Calculated properties

When TaSiC2 (P63mc) is calculated with PBE+SOC, the volume is 12.4 Å³ per atom.

We ran revPBE on B2 MgPd and found that its volume is 16.7 Å³ per atom. When it is measured, the volume is 15.19 Å³/atom (diffraction).

We ran DFT-PBE on K3GaSe3 (P21/c) (-4.5% biaxial strain in the (010) plane) and found that its volume is 31.9 Å³ per atom.

When stannite Cu2CdSnSe4 (under biaxial strain of -0.5% in the (001) plane) is calculated with DFT (LDA), the volume is 23.4 Å³ per atom. Measurements on unstrained Cu2CdSnSe4 (I-42m) find a volume of 24.26 Å³/atom (diffraction).

When ordered Ge0.5Sn0.5O2 (F-43m) is calculated with SevenNet-l3i5 (machine-learned potential), the formation energy is -1.36 eV per atom.

We ran PBE+D3(BJ) on FeNbS4 (P-6m2) (spin-paired calculation) and found that its density of states within about 0.2 eV of the Fermi level is 0.910 states/eV per atom and its energy relative to the ferromagnetic start is 118.7 meV per Fe atom.

When Ta2O5 (Cmmm) (under biaxial strain of +1% in the (100) plane) is calculated with DFT-PBEsol, the calculated smallest direct gap is 2.751 eV. When unstrained Ta2O5 (Amm2) is measured, the band gap is 4.0 eV (powder, diffuse reflectance).

We ran TPSS on ZnCuTe2 (P4/mmm) and found that its density of states within about 0.4 eV of the Fermi level is 0.455 states/eV per atom.

When ordered GaP0.2As0.8 (I-4) (under biaxial strain of -1.5% in the (001) plane) is calculated with mBJ, the calculated band gap is 1.57 eV. In the lab, GaP0.2As0.8 (alloy, F-43m) shows a band gap of 1.67 eV (polycrystal, 1e+17 carriers per cm³, 300 K, direct, electroreflectance).

When ordered GeS0.5Se0.5 (R-3m) is calculated with PET-MAD-S 1.6 (machine-learned potential), the volume is 21.2 Å³ per atom.

We ran DFT-PBE on PbSnHfTiO6 (F-43m) (at 6 GPa) and found that its volume is 12.8 Å³ per atom.

We ran PET-MAD-S 1.6 (machine-learned potential) on Sn2Si (Imma) and found that its volume is 29.7 Å³ per atom.

When Ni4As3Bi (Pmm2) (-1% strain applied along the [100] axis) is calculated with DFT-PBE, the volume is 15.9 Å³ per atom.

We ran PET-OMat-S (machine-learned potential) on BaWO3 (Pm-3m) and found that its volume is 14.6 Å³ per atom.

We ran DFT-PBEsol on CsInCl2 (Cmcm) (on the lattice of CsNaCl2) and found that its mean electron effective mass is 0.66 electron masses.

When a 2D sheet of GeSSe is calculated with DFT-PBEsol (remark: doubtful: the gap is so narrow that the bands may be crossed or inverted), the calculated band gap is 0.05 eV.

When C49 TiSi2 (Cmcm) is calculated with DFT-PBE, the lattice constant a is 3.551 Å, the lattice constant b is 13.58 Å, the lattice constant c is 3.582 Å, the density is 4.001 g/cm³, the mean distance to the nearest neighbour is 2.507 Å and the shortest distance from Ti to its first shell of neighbours is 2.591 Å. Experiment gives TiSi2 (Cmcm) a density of 3.9 g/cm³ (C49). Experiment gives TiSi2 (Cmcm) a = 3.55, b = 13.49, c = 3.55 Å (film, X-ray diffraction, on the paper's own axes).

We ran DFT (LDA) on CdSnS2 (P4mm) and found that its mean Fermi velocity is 3.970 10⁵ m/s.

We ran DFT-PBEsol on Pb4BeS4Se (Cm) and found that its calculated band gap is 0.67 eV.

We ran DFT-r2SCAN on CsMnTiF7 (Cmcm) and found that its largest spin moment on one atom is 4.620 μB.

When Zr2Fe4SnC (P4/mmm) is calculated with DFT-PBEsol (remark: without LO-TO splitting), the highest zone-center phonon frequency is 298 cm⁻¹.

We ran GFN1-xTB (tight binding) on AlB3P4 (P-43m) (+1% strain applied along the [111] axis) and found that its volume is 14.4 Å³ per atom.

We ran PET-OMAD-S (machine-learned potential) on HfZrW2Mo2 (Imm2) and found that its volume is 17.9 Å³ per atom.

We ran PET-OMat-S (machine-learned potential) on MoGe2C3 (P63mc) and found that its volume is 12.5 Å³ per atom.